r2SCAN run on cubic LiSr4B3N6 (211) surface in No. 229 finished: ionization energy = 3.79 eV
r2SCAN+U+rVV10 run on alpha-iron sesquioxide (01-12) surface finished: ionization energy = 6.10 eV [measured: Fe2O3 (hematite (alpha, corundum type), R-3c): ionisation energy 6.6 eV (film, photoelectron spectroscopy)]